Computed values

We ran optB88-vdW on the V_Pd^0 defect (next to 2 Cu, 7 Pd and 3 Sn) in Pd-Cu-Sn compound Pd4CuSn (space group No. 12) (36-atom cell, from the pure elements) (remark: doubtful: it includes the strain energy of another functional's geometry) and found that its formation enthalpy is 0.51 eV.
We ran DFT (PBEsol) on the (001) facet of Cr-Co compound Cr3Co (space group No. 63) (4.0 Å film) (remark: doubtful) and found that its average nearest-neighbor distance is 2.299 Å, its height difference between the highest and lowest nuclei in the film is 1.927 Å and its shortest interatomic distance is 2.289 Å.
We ran MS0 on I substituting for Te in CuAlSTe (space group Cc) (1 in 10) (remark: doubtful: it includes the strain energy of another functional's geometry) and found that its ΔE_sub is 2.06 eV.
We ran r2SCAN meta-GGA on the V_In^0 defect in Ag-Cu-In compound AgCu3In (space group No. 2) (30-atom cell) and found that its electronic DOS in a window of about ±0.4 eV centered on the Fermi energy is 0.310 states/eV per atom.
We ran HSE06 hybrid DFT on the Al_Mn defect in manganese chromium fluoride MnCrF5 (space group No. 15) (1 in 4) and found that its computed ε(lowest unoccupied) − ε(highest occupied) is 1.644 eV, its total spin magnetic moment of the cell is 28 Bohr magnetons and its largest local spin magnetic moment μ_spin is 4.405 Bohr magnetons.
When the O_i^0 defect in cadmium iron oxide CdFe2O4 (space group No. 141) (28-atom cell) is calculated with r2SCAN meta-GGA, the computed largest energy gap near the Fermi level is 1.002 eV and the computed ε(lowest unoccupied) − ε(highest occupied) is 1.002 eV. When CdFe2O4 (Fd-3m) is measured, the band gap is 2.3 eV (n-type electrode).
We ran MACE-MPA-0 (machine-learned potential) on the lanthanum carbide LaC8 (space group No. 191) and found that its G_H is 90.72 GPa, its VRH Young's modulus is 238.2 GPa, its elastic stiffness coefficient c11 is 604.3 GPa, its elastic stiffness coefficient c12 is 115.0 GPa, its elastic stiffness coefficient c13 is 44.74 GPa and its elastic stiffness coefficient c33 is 364.0 GPa.
We ran r2SCAN+rVV10 on the (001) surface of Ti5C4O (space group Immm) (22.8 Å film) and found that its computed energy gap is 0.00 eV.
When the lanthanum gold zinc silicide La2AuZnSi2 (space group No. 187) is calculated with r2SCAN meta-GGA, the electronic DOS in a window of about ±0.2 eV centered on the Fermi energy is 0.750 states/eV per atom.
When a sheet of PtS2 (space group P63mc) (4 layers) is calculated with r2SCAN+D3(BJ), the average nearest-neighbor distance is 2.385 Å, the thickness t measured between outermost atomic centres is 18.50 Å and the avg. interlayer spacing is 5.340 Å.
When the (100) facet of Ir-Au-Zn compound IrAu2Zn5 (space group No. 139) (6.0 Å film) is calculated with r2SCAN meta-GGA, the average nearest-neighbor distance is 2.592 Å and the shortest interatomic distance is 2.505 Å.
When the Sr_Ba defect in Ba2BiSbO6 (space group No. 148) (1 in 8) is calculated with r2SCAN meta-GGA, the a-axis lattice constant is 6.074 Å, the unit-cell parameter c is 14.66 Å, the doped-site bond distance d_avg, averaged over the 3 nearest neighbours is 2.607 Å and the relative change in mean atomic volume is -0.663 %.
When Sb2OS2 (space group No. 129) is calculated with rev-vdW-DF2, the volume is 20.0 Å³/atom. As measured, Sb2OS2 (P-1) has a volume of 22.01 Å³/atom (diffraction).
When the (0001) facet of Fe-Al compound Fe2Al (space group No. 164) (7.6 Å film) is calculated with DFT (PBEsol), the surface energy is 2.96 J m⁻².
We ran DFT (PBEsol) on Sn substituting for Ga (next to 3 As and 1 Se) in Ga5As3Se3 (space group Pmm2) (1 in 30) (remark: doubtful) and found that its ΔE_sub is 1.34 eV.
We ran r2SCAN meta-GGA on the Fe_Co defect (site 2 of 3) in Ti-Co-Sn compound Ti2Co3Sn2 (space group No. 160) (1 in 12) (remark: doubtful) and found that its a-axis lattice constant is 4.234 Å, its unit-cell parameter c is 20.56 Å, its doped-site bond distance d_avg, averaged over the 11 nearest neighbours is 2.697 Å and its relative change in mean atomic volume is 0.318 %.
We ran r2SCAN meta-GGA on the V_C^0 defect in RbLaSiC4N8 (space group No. 82) (30-atom cell, from the pure elements) and found that its formation enthalpy is 2.98 eV.
We ran r2SCAN meta-GGA on the (110) facet of La-Y-Cu compound LaYCu2 (space group No. 225) (5.0 Å film) and found that its workfunction is 2.79 eV.
We ran TASK on a two-dimensional structure of AgSCO3F3 (space group No. 148) (2 layers) and found that its VBM depth below vacuum is 6.93 eV.
When the Hf_Ga defect in gallium telluride Ga2Te5 (space group No. 87) (1 in 8) is calculated with SG4 (remark: doubtful: it includes the strain energy of another functional's geometry), the ΔE_sub is 0.28 eV.
We ran r2SCAN meta-GGA on the Fe_Mn defect in A-site-ordered perovskite CaCu3Mn4O12 (25% Fe) and found that its largest local spin magnetic moment μ_spin is 3.889 Bohr magnetons.
We ran HSE06 hybrid DFT on the V_Au^0 defect (5-fold site) in barium gold tin germanide Ba2Au3Sn4Ge (space group No. 115) (30-atom cell) and found that its electronic DOS in a window of about ±0.4 eV centered on the Fermi energy is 0.350 states/eV per atom.
We ran r2SCAN+SOC on the Ta_Ti^0 defect in Ti-Ta-Mo-Ru compound TiTaMoRu (space group No. 216) (32-atom cell, from the pure elements) and found that its formation enthalpy is 0.00 eV.
When the (001) facet of rubidium palladium hydride Rb2PdH2 (space group No. 139) (6.3 Å film) is calculated with r2SCAN+rVV10+SOC, the electron affinity is 0.47 eV.